Simulation summary

According to r2SCAN meta-GGA, orthorhombic Ti$_{2}$Pd$_{3}$Pt (Cmmm, no. 65) has a ħω_p of 3.44 eV, a root-mean-square Fermi velocity of 3.82 ×10⁵ m/s, a λ × ρ$_{0}$ of 18.1 ×10⁻¹⁶ Ω m², a smallest principal plasma frequency of 2.80 eV, a maximum plasma frequency of 4.22 eV and a resistivity–mean free path product along the best axis of 12.4 ×10⁻¹⁶ Ω m².

At the r2SCAN + SOC level, tetragonal La$_{2}$MnCu$_{3}$Ge$_{4}$ (P-4m2, no. 115) shows a magneto-crystalline anisotropy energy density K$_{MCA}$ of -0.21 MJ/m³, an E$_{MAE}$ of -0.24 meV per magnetic atom and a spin magnetization of 0.25 T.

At the r2SCAN meta-GGA level, cubic YAuZnIn (F-43m, no. 216) shows an Au–In nearest-neighbor distance of 2.98 Å, an Y–Au nearest-neighbor distance of 2.98 Å and an Y–Zn nearest-neighbor distance of 2.98 Å.

According to r2SCAN meta-GGA, tetragonal Mg$_{2}$As (I4/mmm, no. 139) has a V/N of 20 A^3/atom.

According to r2SCAN meta-GGA, K2SiTe3O12 (R-3m) has a calculated direct band gap with SOC of 1.96 eV.

At the r2SCAN meta-GGA level, tetragonal AmCmV$_{2}$O$_{8}$ (I-4m2, no. 119) shows an E$_{f}$ of -3.1 eV atom⁻¹.

According to r2SCAN meta-GGA, tetragonal Ni$_{9}$AlGe$_{2}$ (P4/mmm, no. 123) has a nickel 3d density of states at the Fermi energy per eV per nickel atom of 0.73, an aluminum 3p density of states at the Fermi energy per eV per aluminum atom of 0.050, a germanium 4s density of states at the Fermi energy per eV per germanium atom of 0.016 and a germanium 4p density of states at the Fermi energy per eV per germanium atom of 0.073.

At the r2SCAN meta-GGA level, TbCd2 (P6/mmm) shows a n(Tb 5d) per atom summed over filled states of 2.6, a band center ε_5d − E$_{F}$ of occupied Tb states of -1.72 eV, a n(Cd 4d) per atom summed over filled states of 9.9 and a band center ε_4d − E$_{F}$ of occupied Cd states of -9.03 eV.

According to r2SCAN+rVV10, tetragonal Rb$_{4}$TlBr$_{5}$ (I4/m, no. 87) has a hydrostatic pressure coefficient of the energy gap of -52.0 meV/GPa, a calculated slope of E$_{g}$ versus the natural logarithm of volume of 0.88 eV, a calculated volume deformation potential of the minimum direct band gap of 0.87 eV and a B of 16.9 GPa.

According to r2SCAN+rVV10, monoclinic Y$_{3}$BiSe$_{6}$ (P2$_{1}$/m, no. 11) has an energy above the hull (EAH) of 29 meV atom⁻¹, a cohesive energy (E$_{coh}$) of 4.90 eV atom⁻¹, a D$_{calc}$ of 5.86 g/cm³ and a formation energy E$_{f}$ calculated with spin–orbit coupling (SOC) of -1.696 eV atom⁻¹.

According to r2SCAN meta-GGA, Ag2F5 (C2/c) has a resistivity–mean free path product along the worst axis of 103 ×10⁻¹⁶ Ω m².

According to r2SCAN meta-GGA, orthorhombic LaPt$_{2}$Au$_{10}$ (Fmmm, no. 69) has an EFG V$_{zz}$ (La) of -4.10 ×10²¹ V/m², an electric field gradient asymmetry η at the lanthanum nucleus of 0.51, a magnitude of e²qQ/h at the La site of 20.4 MHz and a highest ν$_{NQR}$(La) of 4.26 MHz.

At the HSE06 hybrid DFT level, tetragonal K$_{5}$In$_{3}$F$_{14}$ (P4/mnc, no. 128) shows a calculated direct gap E$_{g}$^dir of 7.03 eV and a calculated energy gap including spin-orbit interaction of 7.03 eV.

At the r2SCAN meta-GGA level, orthorhombic LiBiHfS$_{4}$ (Imma, no. 74) shows a hydrostatic pressure coefficient of the energy gap of -73.0 meV/GPa, a calculated slope of E$_{g}$ versus the natural logarithm of volume of 3.46 eV, a calculated volume deformation potential of the minimum direct band gap of 3.30 eV and a B of 47.3 GPa.

According to r2SCAN+rVV10, monoclinic AgBiGe$_{2}$Se$_{6}$ (C2/c, no. 15) has a Ge 4s-band center vs. VBM (occupied states) of -9.95 eV, a n(Ge 4p) per atom summed over filled states of 2.2, a n(Se 4p) per atom summed over filled states of 4.5 and a Se 4p-band center vs. VBM (occupied states) of -2.74 eV.

According to r2SCAN meta-GGA, rhombohedral AgBi(SO$_{4}$)$_{2}$ (R-3, no. 148) has an average electron effective mass of 0.69 m_e.

At the r2SCAN+rVV10 level, hexagonal La$_{2}$PdSb$_{2}$ (P6$_{3}$mc, no. 186) shows an imaginary part of the interband dielectric function at 3 eV of 13 and an imaginary part of the interband dielectric function at 5 eV of 9.1.

At the r2SCAN meta-GGA level, orthorhombic Ca$_{4}$Al$_{3}$Si (Pmm2, no. 25) shows a reflectance dip wavelength of 740 nm and a R at the reflectance dip of 47 %.

At the r2SCAN+rVV10 level, C15H10CdO6 (P2/c) shows a hydrostatic pressure coefficient of the energy gap of -231 meV/GPa, a calculated slope of E$_{g}$ versus the natural logarithm of volume of 3.55 eV, a calculated volume deformation potential of the minimum direct band gap of 3.55 eV and a B of 15.4 GPa.

According to r2SCAN meta-GGA, tetragonal La$_{2}$NiGa$_{7}$ (P-4m2, no. 115) has a ħω_p of 3.37 eV, a root-mean-square Fermi velocity of 4.80 ×10⁵ m/s, a λ × ρ$_{0}$ of 22.3 ×10⁻¹⁶ Ω m², a smallest principal plasma frequency of 2.36 eV, a maximum plasma frequency of 3.77 eV and a resistivity–mean free path product along the best axis of 18.1 ×10⁻¹⁶ Ω m².

According to r2SCAN+rVV10, Cs3ThU3Se8 (R-3m) has a n(U 5f) per atom summed over filled states of 3.1, a band center ε_5f − E$_{F}$ of occupied U states of -0.67 eV, a n(Se 4p) per atom summed over filled states of 4.7 and a band center ε_4p − E$_{F}$ of occupied Se states of -3.54 eV.

According to r2SCAN meta-GGA, tetragonal La$_{2}$ZrAu$_{3}$Al$_{4}$ (P-4m2, no. 115) has a n(Au 5d) per atom summed over filled states of 9.5, a band center ε_5d − E$_{F}$ of occupied Au states of -5.34 eV, a n(Al 3p) per atom summed over filled states of 2.3 and a band center ε_3p − E$_{F}$ of occupied Al states of -2.56 eV.

According to r2SCAN meta-GGA, cubic Zr$_{6}$AuIn (Pm-3, no. 200) has an EFG V$_{zz}$ (Zr) of 11.1 ×10²¹ V/m², an electric field gradient asymmetry η at the zirconium nucleus of 0.33, a magnitude of e²qQ/h at the Zr site of 47.3 MHz, a highest ν$_{NQR}$(Zr) of 13.9 MHz, an EFG V$_{zz}$ (Au) of 0.00 ×10²¹ V/m² and an EFG V$_{zz}$ (In) of 0.00 ×10²¹ V/m².

At the r2SCAN meta-GGA level, tetragonal PaPt$_{6}$In (P4/mmm, no. 123) shows a n(Pa 6d) per atom summed over filled states of 3.3, a band center ε_6d − E$_{F}$ of occupied Pa states of -4.62 eV, a n(Pa 5f) per atom summed over filled states of 1.7, a band center ε_5f − E$_{F}$ of occupied Pa states of -3.08 eV, a n(Pt 5d) per atom summed over filled states of 8.9 and a band center ε_5d − E$_{F}$ of occupied Pt states of -3.70 eV.

According to r2SCAN meta-GGA, monoclinic W$_{2}$As$_{3}$ (C2/m, no. 12) has an optical dielectric constant (real part, 633 nm) of 9.5 and an imaginary dielectric function ε$_{2}$(633 nm) of 15.

According to r2SCAN+rVV10, monoclinic Tl$_{2}$CaThSe$_{4}$ (P2/m, no. 10) has an out-of-plane hole effective mass (⊥ ab) of 0.23 m_e, a m$_{h}$* along b of 0.57 m_e and an a-axis hole mass m$_{h}$,a of 0.71 m_e.

At the r2SCAN meta-GGA level, V2RuRh (Amm2) shows a resistivity–mean free path product along the worst axis of 19.1 ×10⁻¹⁶ Ω m² and a current spin polarisation P of 1 %.

At the r2SCAN+rVV10 level, monoclinic Y$_{4}$GaPTe$_{2}$ (P2/m, no. 10) shows a reflectivity at 450 nm of 32 %, a reflectivity at 550 nm of 31 %, a reflectivity at 633 nm of 31 % and a reflectivity at 650 nm of 32 %.

At the r2SCAN+rVV10 level, tetragonal K$_{2}$MgGeSe$_{4}$ (I-42m, no. 121) shows a V/N of 26 A^3/atom.

According to r2SCAN+rVV10, rhombohedral LaCuTeS (R-3m, no. 166) has a V/N of 26 A^3/atom. When LaCuTeS (P21/c) is measured, the volume is 23.46 Å³/atom (153 K, diffraction).

According to r2SCAN meta-GGA, tetragonal Y$_{5}$AgSi$_{2}$ (I4/mcm, no. 140) has a ħω_p of 1.92 eV, a root-mean-square Fermi velocity of 2.42 ×10⁵ m/s, a λ × ρ$_{0}$ of 35.3 ×10⁻¹⁶ Ω m², a smallest principal plasma frequency of 1.78 eV, a maximum plasma frequency of 1.98 eV and a resistivity–mean free path product along the best axis of 34.7 ×10⁻¹⁶ Ω m².

At the r2SCAN+rVV10 level, monoclinic C$_{12}$H$_{12}$CuN$_{2}$O$_{6}$ (Cc, no. 9) shows an AFM–PM transition temperature T$_{N}$ of 0.64 K, a mean-field ordering temperature of 0.88 K, a Curie–Weiss temperature of -0.59 K and a magnon energy bandwidth of 0.53 meV.